Cs2CdSnCl6 (Fm-3m) by BEEF-vdW (remark: without LO-TO splitting) → top optical phonon 245 cm⁻¹
WPt3 (Pmmm) by r2SCAN meta-GGA (remark: without LO-TO splitting) → top optical phonon 199 cm⁻¹
silicon phosphide (SiP) (R-3m) by SevenNet-l3i5+D3(BJ) (machine-learned potential) (remark: without LO-TO splitting) → top optical phonon 503 cm⁻¹ [measured: SiP (Cmc21): highest zone-centre phonon = 554 cm⁻¹ (polarised Raman)]
MgHg4S4Se (R3m) by PET-OMAD-S (machine-learned potential) (remark: without LO-TO splitting) → top optical phonon 349 cm⁻¹